First-principles data

1. Li4Ti5O12 (lithium titanium oxide) (No. 15): HSE06 theoretical E_g^dir 4.52 eV, calculated density 3.52 g/cm³, energy relative to competing phases 0 meV per atom [expt.: Li4Ti5O12 (Fd-3m): density = 3.48 g/cm³; Li4Ti5O12 (alloy, Fd-3m): band gap = 3.14 eV (film, 295 K, spectroscopic ellipsometry)]
2. CdSbS2Cl (Pnma): HSE06 theoretical E_g^dir 2.53 eV
3. stannite CuZn2GaS4: HSE06 theoretical E_g^dir 2.63 eV
4. CuAlTeSe (No. 9): HSE06 theoretical E_g^dir 2.17 eV
5. CuAlGeSe4 (No. 82): HSE06 theoretical E_g^dir 2.09 eV
6. ordered ZnTe0.5S0.5 (No. 122): HSE06 theoretical E_g^dir 2.58 eV
7. CsCu3O2 (cesium copper oxide) (No. 164): r2SCAN theoretical E_g^dir 1.81 eV
8. InSbS4 (No. 10): HSE06 theoretical E_g^dir 1.48 eV, theoretical band gap with SOC 1.12 eV
9. zircon-type scandium orthoarsenate: HSE06 theoretical E_g^dir 5.99 eV, theoretical band gap with SOC 5.99 eV
10. Mg2Ge3O8 (P4332): HSE06 theoretical E_g^dir 5.40 eV
11. ScNbO4 (Cmcm): HSE06 theoretical E_g^dir 4.12 eV [expt.: ScNbO4 (P2/c): optical gap = 4.8 eV (from a fit with excitons, not a Tauc plot, at room temperature, by diffuse reflectance, on a powder)]
12. tricalcium uranate (No. 148): HSE06 theoretical E_g^dir 4.16 eV